First-principles data

According to vdW-DF2, AsS5Sc6 (C2/m, no. 12) has a calculated band gap of 0.00 eV.
According to r2SCAN, GePdSiTi2 (Pmc2_1, no. 26) has a calculated band gap of 0.00 eV.
According to DSH, rhombohedral LAO (R-3c, no. 167) has a calculated band gap of 6.46 eV. Experiment gives LaAlO3 (R-3c) a band gap of 5.6 eV (single crystal, optical measurement).
According to WC, the (100) surface plane of ordered In0.2Al0.8P0.2Sb0.8 (I-4, no. 82) (14.4 Å thick) has a calculated band gap of 0.52 eV.
According to r2SCAN, the (010) surface plane of CuS2Se3Y6 (C2/m, no. 12) (17.8 Å thick) has a calculated band gap of 0.00 eV.
At the r2SCAN+SOC level, Cu2Pt3 (R-3m, no. 166) shows a calculated band gap of 0.00 eV.
According to HSE06+D3, a free-standing 2D crystal of Hf3S5Te (P31m, no. 157) (1 layer thick) has a calculated band gap of 1.62 eV.
At the HSE06 level, Ge2HfRh3 (P6_3/mmc, no. 194) shows a calculated band gap of 0.00 eV.
According to r2SCAN+SOC, Au2CuLa4Ru (Pmm2, no. 25) has a calculated band gap of 0.00 eV.
According to r2SCAN, F3LiNa2O3W (R3, no. 146) has a calculated band gap of 4.88 eV.
At the HSE06 level, the (100) surface plane of AlCuZn2 (Pmmn, no. 59) (8.6 Å thick) shows a calculated band gap of 0.00 eV.
At the HSE12s level, Ga2B4AsSb5 (Pmm2) shows a calculated band gap of 0.36 eV.
At the HSE06 level, a (110) film of Zr3RuO (about 9 Å thick (on the ordered crystal's own axes)) shows a calculated band gap of 0.00 eV.
At the HISS level, the (010) surface plane of PdTa4 (Fmmm, no. 69) (9.0 Å thick) shows a calculated band gap of 0.00 eV.
At the PBE0@PBE level, a free-standing 2D crystal of ordered GeS0.5Se0.5 (Pmc2_1, no. 26) (3-layer slab) shows a calculated band gap of 1.99 eV. In experiments on bulk GeS0.5Se0.5 (alloy, Pnma), the band gap is 1.38 eV (polarised absorption and photoreflectance).
At the HSE03 level, Co2IrNi (P-6m2, no. 187) shows a calculated band gap of 0.00 eV.
At the HSE03 level, the (11-20) surface plane of AuGaZr (P6_3mc, no. 186) (8.7 Å thick) shows a calculated band gap of 0.00 eV.
According to HSE06, As2Co2Mg (Fmmm, no. 69) has a calculated band gap of 0.00 eV.
At the r2SCAN+D4 level, the (101) surface of La2Cu2Ga (P4/mbm) (5.2 Å film) shows a calculated band gap of 0.00 eV.
At the PBEsol+DMFT level, KCrS2 (P-3m1) shows a calculated band gap of 1.76 eV.
At the HSE06 level, the (110) surface of NbAs2 (C2/m) (9.3 Å film) shows a calculated band gap of 0.00 eV. In experiments on bulk NbAs2 (C2/m), the band gap is 0 eV (a metal, no gap).
At the GW (G0W0 from PBEsol) level, Al2Br2I4Sn (P1, no. 1) shows a calculated band gap of 3.54 eV.
At the r2SCAN+SOC level, the (010) surface plane of Ge6Mo2W (Immm, no. 71) (16.4 Å thick) shows a calculated band gap of 0.00 eV.
At the PBEsol level, Ba3GeO (Pm-3m) shows a calculated band gap of 0.00 eV. Experimentally, Ba3GeO (Pnma) has an optical gap of 0.58 eV (at an unstated temperature, by diffuse reflectance, on a polycrystal).
According to vdW-DF-cx, SnGe5SSe5 (Pm) has a calculated band gap of 0.15 eV.
At the PBEsol level, GeNi2SbZr2 (I-42d, no. 122) shows a calculated band gap of 0.00 eV.
According to HISS, the (100) surface plane of B2Fe2Gd (I4/mmm, no. 139) (3.6 Å thick) has a calculated band gap of 0.00 eV.
At the HISS level, the (110) surface plane of Ir5Nb4V (P4/mmm, no. 123) (8.0 Å thick) shows a calculated band gap of 0.00 eV.
According to HSE12s, the (11-20) surface plane of Pt2SiSr (P6_222, no. 180) (4.1 Å thick) has a calculated band gap of 0.00 eV.
According to HSE06, a (010) surface slab of AlGa2Mg3 (t_film ≈ 7 Å, surface ∥ parent {001}_tet, In replacing the outermost Mg) has a calculated band gap of 0.00 eV.
At the HSE06 level, a (101) surface slab of RhSn2 (about 11 Å thick, with lead in place of the outermost tin) shows a calculated band gap of 0.00 eV.
At the PBEsol+SOC level, a (001) surface slab of SbY2 (about 8 Å thick, with scandium in place of the outermost yttrium) shows a calculated band gap of 0.00 eV.